Compound  Space group  Case  Theory  Result  experiment
orthorhombic MgSiN2  #33  carbon replacing nitrogen (C_{N}) (site 1 of 2), 1 in 16  PBE0@PBE  calculated widest DOS gap near the Fermi level E_F 3.152 eV; calculated E_LUMO − E_HOMO 2.292 eV; total spin moment m_s of the cell 1 μB; maximum spin magnetic moment on a single atom 0.194 μB  undoped MgSiN2 (wurtzite-type superstructure, orthorhombic, Pna21): band gap = 5.6 eV (powder, X-ray absorption and emission spectroscopy)
Ge2BiSbTeSe4  #8  -  DFT (PBE)  formation enthalpy -0.21 eV atom⁻¹  -
Nb2WTaMo  #38  -  PET-OMat-S (machine-learned potential)  formation enthalpy -0.08 eV atom⁻¹  -
wurtzite AlSb  P63mc  (10-10) surface, 15.0 Å film  PBE0@PBE  ionization energy 5.49 eV  AlSb (phase not stated): ionisation energy = 5.22 eV (photothreshold)